Calculations on a (100) slab of SnSiO4 (space group Pmn21) (8.9 Å film) with PBEsol yield a CBM depth below vacuum of 5.89 eV.
With PBE, we obtain for a (001) slab of scheelite-type VYO4 (space group I41/a) (11.3 Å film) a CBM depth below vacuum of 4.61 eV.
Calculations on the (100) surface of IrSbTe (space group Pca21) (9.6 Å film) with PBEsol yield a CBM depth below vacuum of 4.69 eV.
With HSE06@PBE, we obtain for a (11-20) slab of Be3MgO4 (space group P3m1) (4.3 Å film) a CBM depth below vacuum of 1.93 eV.
With PBE+D3(BJ), we obtain for a freestanding sheet of MoSeTe (space group P-3m1) (4 layers) a CBM depth below vacuum of 3.68 eV.
Calculations on a (100) slab of AlGa2Sb3 (space group Imm2) (4.4 Å film) with PBE yield a CBM depth below vacuum of 3.85 eV.
With HSE06@PBE, we obtain for the (110) surface of RbCl (space group Pm-3m) (13.7 Å film) a CBM depth below vacuum of 0.93 eV. When RbCl (Fm-3m) is measured, the electron affinity is 0.5 eV (film, photoelectric yield with synchrotron radiation).
Calculations on a freestanding sheet of WMoS4 with PBE yield a CBM depth below vacuum of 4.01 eV.
Calculations on a freestanding sheet of BN (space group P-6m2) (4 layers) with r2SCAN+rVV10 (remark: doubtful) yield a CBM depth below vacuum of 1.19 eV. In experiments on BN (cubic, F-43m), the electron affinity is -0.3 eV.
With PBEsol, we obtain for a (11-20) slab of AlGa3P3As (space group R3m) (9.7 Å film) a CBM depth below vacuum of 4.52 eV.
With PBE, we obtain for a (010) slab of NbLaBa2O6 (space group C2/m) (12.3 Å film) a CBM depth below vacuum of 2.48 eV.
Calculations on a (010) slab of PbSO3 (space group P21/m) (10.6 Å film) with LDA yield a CBM depth below vacuum of 3.43 eV.
With PBE, we obtain for a (11-20) slab of Ga4C3 (space group R-3m) (8.4 Å film) a CBM depth below vacuum of 4.02 eV.
Calculations on a (110) slab of NbLuO4 (space group I41/amd) (5.0 Å film) with PBEsol yield a CBM depth below vacuum of 3.74 eV.
Calculations on a (111) film of Na2S (about 11 Å thick, with K for the outermost Na) with PBEsol yield a CBM depth below vacuum of 0.87 eV.
Calculations on a (11-20) slab of hexagonal-diamond Ge (4.0 Å film, hydrogen-capped) with PBE yield a CBM depth below vacuum of 2.77 eV.
Calculations on a neutral vacant S site in a sheet of PtS2 (under +2% of biaxial strain in its plane, 36-atom cell) with PBE (remark: doubtful) yield a CBM depth below vacuum of 4.91 eV.
Calculations on a (11-20) slab of SnSi3 (space group P3m1) (12.2 Å film, hydrogen-capped) with r2SCAN yield a CBM depth below vacuum of 3.49 eV.
With PBE, we obtain for a (100) slab of Hf2N2O (space group C2/m) (17.8 Å film) a CBM depth below vacuum of 2.81 eV.
With HSE06, we obtain for a sheet of PbSnS2 (space group P21/m) (3 layers) (remark: doubtful) a CBM depth below vacuum of 3.40 eV.
With HSE06, we obtain for a freestanding sheet of GaInSSe (space group R3m) (3 layers) (remark: doubtful) a CBM depth below vacuum of 3.76 eV.
Calculations on the (0001) surface of ilmenite TiFeO3 (space group R-3) (9.2 Å film) with HSEsol (remark: doubtful: this k-mesh is coarse for a metal) yield a CBM depth below vacuum of 2.99 eV.
With LDA, we obtain for the (010) surface of Ga2AlN3 (space group Immm) (8.3 Å film) a CBM depth below vacuum of 4.03 eV.
With LDA, we obtain for the (001) surface of BaAg2TiSe4 (space group I222) (4.2 Å film) a CBM depth below vacuum of 4.33 eV.
With r2SCAN, we obtain for the (110) surface of zinc-blende SiGe (space group F-43m) (13.9 Å film, hydrogen-capped) a CBM depth below vacuum of 3.42 eV.
With revPBE, we obtain for a (0001) slab of beta-Si3N4 (7.3 Å film) a CBM depth below vacuum of 3.63 eV. In the lab, Si3N4 (amorphous) shows an electron affinity of 2.1 eV.
With RPBE, we obtain for a freestanding sheet of SnHfSe2S2 a CBM depth below vacuum of 6.07 eV.
Calculations on a sheet of SnGeSe2 (space group Pmc21) (2 layers) with LDA (remark: doubtful) yield a CBM depth below vacuum of 4.19 eV.
With HSE06@PBE, we obtain for a (11-20) slab of LuY2LaO6 (space group P3m1) (3.7 Å film) a CBM depth below vacuum of 1.45 eV.
Calculations on a (111) slab of antifluorite Li2Se (6.9 Å film) with SCAN yield a CBM depth below vacuum of 1.12 eV.
With PBE, we obtain for a (110) slab of rocksalt BaS (space group Fm-3m) (15.7 Å film) a CBM depth below vacuum of 1.78 eV. When BaS (cubic, Fm-3m) is measured, the electron affinity is 0.84 eV (800 K).
Calculations on the (10-10) surface of wurtzite CdS (space group P63mc) (14.6 Å film) with HSE06@PBE yield a CBM depth below vacuum of 4.41 eV. When CdS (P63mc) is measured, the electron affinity is 4.8 eV (single crystal, photoemission).